When ThMo2O8 (Pbca) is measured, the volume is 16.53 Å³/atom (diffraction). Within r²SCAN, ThMo2O8 (space group #164) is found to have a volume of 17.1 Å³/atom.
Within HSE06, orthorhombic BeSiN2 (space group #33) is found to have a calculated least direct gap of 6.67 eV.
Ca3Al2Si2Te2 (space group #166) was studied in HSE06, where its formation energy equals -0.97 eV/atom.
Within HSE06, ZnAlBiTe (space group #156) is found to have a calculated least direct gap of 1.05 eV.
Within r2SCAN+rVV10, TaNbO2I4 (space group #1) is found to have a density of 6.27 g/cm³, an energy above competing phases of 32 meV/atom and a cohesive energy of 4.80 eV/atom.
Within r²SCAN, NaLiC12 (space group #187) is found to have a shear modulus of 111 GPa and a Young's modulus of 266 GPa.
Within r2SCAN, from the optical spectrum, Sr3FeVReO9 (space group #99) (wavelength: 555, thickness: 200) is found to have a plasma energy of the free electrons of 2.07 eV.
Within perturbation theory (r2SCAN+U), alpha-SnWO4 (temperature: 900, bands: hse06, carriers: electrons, doping: 19) is found to have an electronic permittivity, as AMSET was given it of 6.3.
Within vdW-DF-cx, YSe2 (space group #129) is found to have a calculated band gap of 0.00 eV.
zircon-type HoVO4 was studied in r2SCAN+rVV10, where its formation energy equals -3.36 eV/atom.
Within HSE06, ScGa3HO5 (space group #12) is found to have a formation energy of -2.06 eV/atom.
Within r²SCAN, Cs6TlGaSb4 (space group #11) is found to have a shear modulus of 4 GPa and a Young's modulus of 11 GPa.
The (110) surface plane of TaRe5Te8 (space group #1) was studied in r2SCAN+rVV10, where its surface energy equals 0.51 J/m2.
CdSc2O4 (space group #63) was studied in DD-r2SCANH with spin-orbit coupling, where its calculated band gap equals 5.64 eV.
Within r2SCAN+U, an upper bound, CaMg30TiO32 (space group P4/mmm) is found to have a depth of the polar well of 0.0 meV per atom and a barrier to reversing the polarisation of 0.0 meV per atom.
MgPtGe (space group Pnma) was studied in anisotropic Eliashberg theory in r2SCAN, where its superconducting temperature by anisotropic Eliashberg theory in r2SCAN equals 0.8 K.